Simulation summary

Q: What does DFT (r2SCAN) give for barium zirconium oxide (Ba<sub>4</sub>Zr<sub>3</sub>O<sub>10</sub>) (space group I4/mmm, tetragonal) (at 4 GPa)?
A: The calculated minimum vertical band gap is 3.878 eV.

Task: estimate the N12-SX result for Pt<sub>2</sub>ZrSSe<sub>5</sub> (space group P3m1, trigonal).
Answer: calculated minimum vertical band gap 1.477 eV

Q: What does evGW@r2SCAN give for LiAs3O8 (space group C2/m) (+1.5% biaxial strain in the (001) plane)?
A: The calculated minimum vertical band gap is 4.669 eV.

Task: estimate the SCAN result for AlIn<sub>4</sub>P<sub>3</sub>As<sub>2</sub> (space group Imm2, orthorhombic) (on the lattice of Ga4AlP3As2).
Answer: calculated minimum vertical band gap 1.109 eV

Q: What does DFT (PBEsol) give for HgBeGe<sub>2</sub>P<sub>4</sub> (space group I-4, tetragonal)?
A: The calculated minimum vertical band gap is 1.003 eV.

Q: What does hybrid DFT (HSE06) give for Fe<sub>2</sub>AgSbTe<sub>4</sub> (space group Aem2, orthorhombic) (+2.4% biaxial strain in the (001) plane, other dimensions held) (remark: doubtful)?
A: The calculated minimum vertical band gap is 0.549 eV.

Q: What does hybrid DFT (HSE06) give for Ag2HgGeS4 (space group Pmn21) (on the lattice of Ag2HgGeSe4)?
A: The calculated minimum vertical band gap is 1.183 eV and the median of the optical transition energies is 5.373 eV.

Q: What does r2SCAN+D3(BJ) give for thiourea phase V (CH<sub>4</sub>N<sub>2</sub>S) (at 3 GPa)?
A: The calculated minimum vertical band gap is 3.510 eV.

Q: What does rev-vdW-DF2 give for AsFCl2 (space group Cm) (at 1 GPa)?
A: The calculated minimum vertical band gap is 3.349 eV.

Task: estimate the hybrid DFT (HSE06) result for open-framework silicon (Si24) (+1.6% uniaxial strain along [001], other dimensions held).
Answer: calculated minimum vertical band gap 1.161 eV, hole effective mass (harmonic mean over directions) 0.291 m₀, elastic strain energy 2.571 meV/atom and σ (uniaxial, tension positive) 2.408 GPa
Experimentally, unstrained Si (Cmcm) has a smallest direct gap of 1.39 eV (powder, optical absorption edge). Experimentally, unstrained Si (Fd-3m) has a hole mass of 0.56 m_e (averaged value).

Task: estimate the DFT (PBEsol) result for bismuth tungstate (Bi<sub>2</sub>WO<sub>6</sub>) (space group Aea2, orthorhombic) (-2% biaxial strain in the (100) plane).
Answer: calculated minimum vertical band gap 1.763 eV

Task: estimate the DFT (r2SCAN) result for B<sub>4</sub>NPAs<sub>2</sub> (space group P-4m2, tetragonal).
Answer: calculated minimum vertical band gap 0.661 eV

Q: What does DFT-LDA give for M'-type lutetium tantalate?
A: The calculated minimum vertical band gap is 4.278 eV.

Q: What does hybrid DFT (HSE06) give for PdCs<sub>2</sub>F<sub>3</sub>Br (space group Amm2, orthorhombic) (-0.75% biaxial strain in the (001) plane)?
A: The calculated minimum vertical band gap is 3.441 eV, the elastic strain energy is 0.421 meV/atom and the average in-plane normal stress (+ tensile, − compressive) is -0.260 GPa.

Q: What does hybrid DFT (HSE06) give for K<sub>2</sub>Fr<sub>4</sub>ICl<sub>5</sub> (space group P-3m1, trigonal) (at 4 GPa)?
A: The calculated minimum vertical band gap is 4.491 eV and the hole effective mass (harmonic mean over directions) is 1.350 m₀.

Q: What does DFT (PBEsol) give for AuNa<sub>2</sub>K<sub>3</sub>O<sub>2</sub>Te (space group P-4m2, tetragonal) (+2% biaxial strain in the (001) plane)?
A: The calculated minimum vertical band gap is 1.720 eV.

Task: estimate the HSE06+D3 result for C<sub>4</sub>H<sub>9</sub>NO<sub>4</sub>Se (space group Pc, monoclinic) (at 2 GPa).
Answer: calculated minimum vertical band gap 5.196 eV

Task: estimate the HSEsol result for magnesium lead tin selenide (Mg<sub>2</sub>PbSnSe<sub>4</sub>) (space group Pmm2, orthorhombic).
Answer: calculated minimum vertical band gap 1.405 eV

Task: estimate the WC result for Rb2Ag2SnSe4 (space group C222).
Answer: calculated minimum vertical band gap 0.839 eV

Task: estimate the DFT (PBEsol) result for indium oxide (In<sub>2</sub>O<sub>3</sub>) (space group Cmc2<sub>1</sub>, orthorhombic) (+3% biaxial strain in the (001) plane).
Answer: calculated minimum vertical band gap 1.052 eV
Experiment gives unstrained In2O3 (bixbyite, Ia-3) a band gap of 2.9 eV.

Task: estimate the hybrid DFT (HSE06) result for SrCu2O2 (space group I41/amd) (+2% biaxial strain in the (100) plane, other dimensions held).
Answer: calculated minimum vertical band gap 3.227 eV, hole effective mass (harmonic mean over directions) 0.959 m₀, elastic strain energy 7.448 meV/atom and average in-plane normal stress (+ tensile, − compressive) 3.752 GPa
Experiment gives SrCu2O2 (I41/amd) a band gap of 3.2 eV (p-type).

Q: What does DFT (PBEsol) give for cadmium lead telluride (CdPb<sub>4</sub>Te<sub>5</sub>) (space group I4/mmm, tetragonal)?
A: The calculated minimum vertical band gap is 0.836 eV.

Q: What does mTASK give for B<sub>5</sub>AlP<sub>5</sub>As (space group P3m1, trigonal)?
A: The calculated minimum vertical band gap is 1.948 eV.

Q: What does SCAN0 give for BaLuCuS2Se (space group Cmcm) (on the lattice of BaLaCuS2Se)?
A: The calculated minimum vertical band gap is 3.097 eV.